Simulation summary

At the r²SCAN level, NbCoBa$_2$O$_6$ (No. 166) shows a heat of formation of -2.72 eV per atom.
Experimentally, FeO2H (Cmc21) has a formation enthalpy of -549.6 kJ/mol (at 298 K, by acid-solution calorimetry). At the r²SCAN+U+rVV10 level, γ-FeO$_2$H (No. 36) shows a heat of formation of -1.46 eV per atom.
According to r²SCAN, Ca3Pd4As4 (Pmmm) has a magnetization M of 0.00 μB per atom.
At the r²SCAN+U level, Fe$_3$Y$_2$Ba$_3$O$_{12}$ (No. 146) shows a crystallographic density D$_x$ of 5.81 g/cc, an energy above the convex hull of competing phases of 115 meV per atom and an electronic density of states at the Fermi level N(E$_F$) of 0.16 per eV per atom.
At the r²SCAN level, InCoHf$_6$ (No. 123) shows a crystallographic density D$_x$ of 12.57 g/cc, an energy above the convex hull of competing phases of 42 meV per atom, a cohesive energy E$_c$ of 5.82 eV per atom and an electronic density of states at the Fermi level N(E$_F$) of 0.83 per eV per atom.
According to HSEsol, mixed-valence perovskite AuCsCl$_3$ has a computed smallest valence-to-conduction band separation at the same k-point of 1.57 eV, a computed band-gap energy (incl. SOC) of 1.50 eV, a crystallographic density D$_x$ of 4.84 g/cc and an energy above the convex hull of competing phases of -11 meV per atom.
Experimentally, VNaSi2O6 (C2/c) has a volume of 10.67 Å³/atom (296 K, diffraction). According to r²SCAN+U, VNaSi$_2$O$_6$ (No. 60) has a volume of 10.7 Å³/atom.
According to r²SCAN0, BeHBO$_3$ (No. 1) has a magnetization M of 0.00 μB per atom.
According to HSE, HfScRbO$_4$ (No. 12) has a heat of formation of -3.21 eV per atom.
According to r²SCAN+rVV10, TcNa$_2$I$_6$ (No. 148) has a computed energy band gap of 1.21 eV.
At the r²SCAN level, rock-salt RhN shows a heat of formation of 0.79 eV per atom.
At the r²SCAN level, OsNiHf$_2$ (No. 225) shows a computed energy band gap of 0.00 eV.
At the r²SCAN+rVV10 level, BiTl$_2$CsBr$_6$ (No. 14) shows a magnetization M of 0.00 μB per atom.
At the r²SCAN level, IrBa (No. 62) shows a magnetization M of 0.00 μB per atom.
At the r²SCAN+rVV10 level, PuRb$_2$F$_6$ (No. 166) (remark: the magnetic order is undecided) shows a maximum magnetic moment on an individual atom of 3.50 μB, a net magnetization of 0.17 T and an energy change from FM to the most stable non-FM ordering of 0.0 meV per magnetic atom.
According to LDA against the same mixture, CuZr3S6 (R-3) (compare: mixture) has a LDA energy relative to the mixture of competing phases of 24 meV per atom.
According to r²SCAN, TcVB (No. 63) has a computed energy band gap of 0.00 eV.
At the r²SCAN level, LaKTe$_2$ (No. 166) shows a crystallographic density D$_x$ of 4.58 g/cc, an energy above the convex hull of competing phases of -110 meV per atom and a cohesive energy E$_c$ of 4.10 eV per atom.
At the r²SCAN level, FeZnAg$_2$O$_4$ (No. 10) (remark: the magnetic order is undecided) shows a magnetization M of 0.50 μB per atom.
According to r²SCAN, CsKPt (Pnma) has a crystallographic density D$_x$ of 5.70 g/cc and a cohesive energy E$_c$ of 2.50 eV per atom.
According to HSE, La2YWN5 (Fmmm) has a computed energy band gap of 1.30 eV.
At the r²SCAN level, Ni$_3$Na$_5$O$_8$ (No. 12) shows a crystallographic density D$_x$ of 4.39 g/cc, an energy above the convex hull of competing phases of 36 meV per atom and a cohesive energy E$_c$ of 3.98 eV per atom.
According to r²SCAN, EuYScZrO6 (P21) has a volume of 12.9 Å³/atom.
At the r²SCAN level, HgCuPS$_4$ (No. 82) shows a clamped-ion permittivity ε$_∞$ computed with the r2SCAN functional of 7.17.
According to r²SCAN, PbTl$_2$Rh$_3$ (No. 191) has a magnetization M of 0.00 μB per atom.
According to a relaxation time of 10 fs in r²SCAN with spin-orbit coupling, CaLiSb (No. 62) (temperature: 300, doping: 20) has a peak thermoelectric power factor (PF) for electrons at 300 K with a constant relaxation time of 10 fs of 13.5 μW/(cm K²) and a (S²σ)_max for hole doping (CRTA, τ = 10 fs, T = 300 K) of 2.3 μW/(cm K²).
At the r²SCAN level, Cs2TiW3O12 (R-3m) shows a magnetization M of 0.00 μB per atom.
At the r²SCAN+rVV10 level, CuNiO$_2$H$_2$F$_2$ (No. 4) shows a maximum magnetic moment on an individual atom of 1.65 μB, a net magnetization of 0.00 T and an energy change from FM to the most stable non-FM ordering of -34 meV per magnetic atom.
At the r²SCAN level, Co2Ga2S5 (C2) shows a heat of formation of -0.68 eV per atom.
Experimentally, AuMg3 (P-3c1) has a volume of 19.73 Å³/atom (diffraction). At the r²SCAN level, AuMg$_3$ (No. 82) shows a volume of 20.3 Å³/atom.
According to r²SCAN+U, ThBiCeF$_4$ (No. 186) has a bulk modulus of 99 GPa.
Experimentally, Mg2SiO4 (Fd-3m) has a bulk modulus of 182 GPa (ringwoodite, isothermal, high-pressure XRD). According to r²SCAN, Mg$_2$SiO$_4$ (No. 227) has a bulk modulus of 191 GPa.